Computed values

Q: What does r2SCAN give for La$_{3}$FeSb$_{6}$ in C222?
A: The mean atomic volume is 29.6 Å³ per atom.

Task: estimate the r2SCAN result for In9Pb2Bi9 in R3m.
Answer: mean atomic volume 38.9 Å³ per atom

Task: estimate the r2SCAN+U result for RbAgTiF$_{7}$ in P2$_{1}$.
Answer: mean atomic volume 15.7 Å³ per atom

Task: estimate the PBE result for Pd$_{2}$VGa in I4/mmm.
Answer: mean atomic volume 14.8 Å³ per atom

As measured, CoO2 (Cm) has a volume of 10.12 Å³/atom (diffraction).
Q: What does r2SCAN+rVV10 give for CoO$_{2}$ in Pnnm?
A: The mean atomic volume is 8.4 Å³ per atom.

Q: What does r2SCAN+rVV10 give for Rh$_{3}$Te$_{3}$BrCl$_{2}$ in C2/m?
A: The mean atomic volume is 24.0 Å³ per atom.

Task: estimate the PBEsol result for Mn$_{2}$Ni$_{3}$Ge$_{3}$ in P6$_{3}$/mcm.
Answer: mean atomic volume 13.1 Å³ per atom

Task: estimate the r2SCAN+U result for TlFe2F7 in Ima2.
Answer: mean atomic volume 14.5 Å³ per atom

Q: What does PBE give for Y$_{2}$CuIn in Fm-3m?
A: The mean atomic volume is 24.4 Å³ per atom.

Q: What does PBE+U give for Cr$_{2}$SbO$_{6}$ in P4$_{2}$/mnm?
A: The mean atomic volume is 10.7 Å³ per atom.

Task: estimate the PBE result for NbBi in P4/nmm.
Answer: mean atomic volume 25.3 Å³ per atom

Q: What does PBE give for ScHfAu in F-43m?
A: The mean atomic volume is 23.6 Å³ per atom.

Q: What does r2SCAN+rVV10 give for Cs$_{2}$NaLiBr$_{4}$ in P4/mmm?
A: The mean atomic volume is 36.4 Å³ per atom.

Task: estimate the r2SCAN+U result for Cs$_{5}$Co$_{3}$O$_{8}$ in I-4.
Answer: mean atomic volume 21.2 Å³ per atom

Q: What does r2SCAN give for Pd$_{6}$PbBi in P4/mmm?
A: The mean atomic volume is 17.1 Å³ per atom.

Q: What does PBE give for Mn$_{2}$Ni$_{2}$GeAs in P-4m2?
A: The mean atomic volume is 14.6 Å³ per atom.

Task: estimate the PBE result for GdCoSi$_{2}$ in Cmcm.
Answer: mean atomic volume 16.6 Å³ per atom

Task: estimate the r2SCAN result for LaPd$_{3}$Pt$_{2}$ in Cmmm.
Answer: mean atomic volume 18.5 Å³ per atom

Q: What does PBE give for SmRu$_{2}$SiP in P4/mmm (NSP calculation)?
A: The mean atomic volume is 16.7 Å³ per atom.

Task: estimate the r2SCAN result for LaPdAs in I4$_{1}$md.
Answer: mean atomic volume 22.8 Å³ per atom

Task: estimate the r2SCAN result for KBCl4 in I-42m.
Answer: mean atomic volume 27.4 Å³ per atom

Q: What does HSEsol give for RbScCl3 in P63/mmc?
A: The mean atomic volume is 26.8 Å³ per atom.

Q: What does r2SCAN+U give for ZnNi$_{2}$O$_{4}$ in I4$_{1}$/amd?
A: The mean atomic volume is 9.9 Å³ per atom.

Task: estimate the HSE06 result for Ca$_{2}$GeSiN$_{4}$ in C2.
Answer: mean atomic volume 14.2 Å³ per atom